Computed values

bcc Nb (under 16 GPa) was studied in GGA-PBE, where its volume per atom equals 16.7 Å^3/atom. Experimentally, Nb (Im-3m) at ambient pressure has a volume of 18.07 Å³/atom (diffraction).
Within GGA-PBEsol, a 2D sheet of GeSe is found to have a lowest optical phonon frequency at Γ (imaginary shown as negative) of 71.69 1/cm.
Within GGA-PBE, Sc2RuBiO6 (R3, No. 146) is found to have a D(E) averaged from about 0.2 eV below to about 0.2 eV above E_F of 0.489 states/eV per atom, a near-E_F spin polarization of -98.72 % and a highest spin magnetic moment among all atomic sites of 0.600 μ_B.
Within GGA-PBE, Y2Co17C (C2/m, No. 12) is found to have a ΔH_f of -0.07 eV atom⁻¹.